Compound & Space group & Case & Theory & Volume per atom [Å^3/atom] & observed \\
\hline
AlGeTe & R-3m & - & optB88-vdW & 29 & - \\
MnDyGe & #62 & - & DFT-r2SCAN & 20 & volume = 19.43 Å³/atom (diffraction) \\
OsCr7N16 & #6 & - & DFT-r2SCAN & 8 & - \\
Pd18Ge9F & #143 & no spin & DFT-r2SCAN & 15 & - \\
Ag3PS4 & #31 & - & r²SCAN+rVV10 & 21 & volume = 21.32 Å³/atom (diffraction) \\
VNi2Te3 & #11 & - & DFT-r2SCAN & 23 & - \\
Zr2Si3 & #69 & - & DFT-r2SCAN & 17 & - \\
Ta2AgTe4 & #6 & - & DFT-r2SCAN & 26 & - \\
Mn2Te3O8 & #15 & - & r²SCAN+U & 16 & volume = 15.67 Å³/atom (diffraction) \\
Y2Mo3O12 & C2/c & - & DFT-r2SCAN & 13 & Y2Mo3O12 (P-421m): volume = 16.54 Å³/atom (293 K, diffraction) \\
CeCu4Ga & Cmmm & - & DFT-r2SCAN & 16 & - \\
Ti2NiAl3 & P63/mmc & - & DFT-r2SCAN & 15 & - \\
Ga5Ni2Y & #71 & - & DFT-r2SCAN & 16 & - \\
Hf3C2N & #164 & - & DFT-r2SCAN & 12 & - \\
Cu3NaTe2 & #166 & - & r²SCAN+rVV10 & 20 & - \\
Ni3La3Si & #12 & - & DFT-r2SCAN & 22 & - \\
orthorhombic GaLaO3 & #62 & - & DFT-HSE06 & 12 & volume = 11.78 Å³/atom (diffraction) \\
CuRbTe3 & #2 & - & DFT-r2SCAN & 34 & - \\
Magnéli phase V6O11 & - & - & r²SCAN+U & 10 & volume = 10.00 Å³/atom (diffraction) \\
ScSeS & P-1 & - & DFT-r2SCAN & 21 & - \\
SnNb2O6 & C2/c & - & r²SCAN+rVV10 & 13 & volume = 12.87 Å³/atom (diffraction) \\
MnP-type PdGe & - & - & DFT (LDA) & 15 & volume = 15.75 Å³/atom (diffraction) \\
In24MnAs7Te24 & #1 & - & r²SCAN+rVV10 & 33 & - \\
Ti4CN3 & I4/mmm & - & DFT-r2SCAN & 10 & - \\